Compound & Space group & System & Method & Remark & Result & measured \\
\hline
corundum-type Ga$_2$O$_3$ & - & (10$\bar{1}$0) plane strained biaxially by +3% & r²SCAN & - & volume 10.1 Å³/atom & unstrained Ga2O3 (C2/m): volume = 10.44 Å³/atom (273 K, diffraction) \\
tetragonal Cd$_2$SeTe & I$\bar{4}$2d & P = 1 GPa & HSE & - & calculated smallest direct gap 1.469 eV & - \\
monoclinic B$_2$Ni$_2$Sc & C2/c & - & MACE-MPA-0 (machine-learned potential) & - & lowest optical phonon at the zone centre (negative if imaginary) 115.7 cm⁻¹ & - \\
SrGaAlS4 & P4/nbm & on the lattice of BaGaAlS4 & DD-r2SCANH & - & calculated band gap 4.80 eV & - \\
tetragonal Cu$_2$MoNi & P4/mmm & keeping the MoRu$_2$Ni lattice & HSE12s & - & density of states within about 0.2 eV of the Fermi level 0.185 states/eV per atom; spin polarisation near the Fermi level -83.31 %; largest spin moment on one atom 2.100 μB & - \\
tetragonal AgAl$_2$Ru$_3$Ti$_2$ & P4/mmm & - & GGA-PBEsol & - & elastic constant C33 258.8 GPa; elastic constant C44 95.01 GPa; Poisson's ratio (Hill average) 0.286; longitudinal speed of sound in a polycrystal 6.226 km/s; transverse speed of sound in a polycrystal 3.407 km/s; elastic Debye temperature 466.5 K & - \\
monoclinic Al$_2$As$_4$Ca$_3$ & C2/c & (010) plane strained biaxially by +2.4% & HSE & - & calculated smallest direct gap 1.848 eV; energy relative to the unstrained cell 8.681 meV/atom; mean in-plane stress, positive in tension 2.182 GPa & - \\
tetragonal Bi$_2$BrO$_4$Tm & P4/mmm & - & GGA-PBEsol & - & lattice constant a 3.845 Å; lattice constant c 9.103 Å; density 9.016 g/cm³; mean distance to the nearest neighbour 2.392 Å; shortest distance from O to its first shell of neighbours 2.227 Å; longest distance from O to its first shell of neighbours 2.354 Å & a = 3.853, c = 9.137 Å (diffraction) \\
ZrO2 & Pca21 & - & r²SCAN & - & density 5.986 g/cm³; mean distance to the nearest neighbour 2.068 Å; lattice constant a 5.287 Å; lattice constant b 5.073 Å; lattice constant c 5.098 Å; shortest distance from Zr to another atom 2.038 Å & a = 5.26, b = 5.068, c = 5.077 Å (diffraction, on the paper's own axes); ZrO2 (phase not stated): density = 5.76 g/cm³ \\
Ta & Im-3m & +1.2% uniaxial strain along [111] & r2SCAN+SOC & - & volume 18.1 Å³/atom & unstrained Ta (Im-3m): volume = 18.06 Å³/atom (diffraction) \\
ZnMoO4 & P2/c & - & MACE-MPA-0 (machine-learned potential) & without LO-TO splitting & top optical phonon 817 cm-1 & highest zone-centre phonon = 878 cm⁻¹ (powder, FT-Raman) \\
rubidium potassium aluminum fluoride (RbKAlF5) & Pmmm, #47 & [010]–[100] shear strain: +4.5% & vdW-DF3-opt2 & - & energy relative to the unstrained cell 1.656 meV/atom; shear stress 0.699 GPa & - \\
Ag2CO3 & P21/m & - & CAM-B3LYP & doubtful: it relaxed to a cell whose proportions differ from the given one's by over 8% & volume 14.0 Å³/atom & volume = 12.57 Å³/atom (diffraction) \\
In4NP2As & Pm & - & r²SCAN & - & energy of formation -0.20 eV/atom & - \\
orthorhombic Au$_2$MoRu$_2$Ta & Amm2 & - & GGA-PBEsol & - & density of states within about 0.4 eV of the Fermi level 0.689 states/eV per atom; highest zone-centre vibration of the computed cell 232.0 cm⁻¹ & - \\
LaVO4 & I41/a & - & HISS & - & calculated band gap 5.36 eV & LaVO4 (monoclinic monazite, P21/c): band gap = 3.5 eV (powder) \\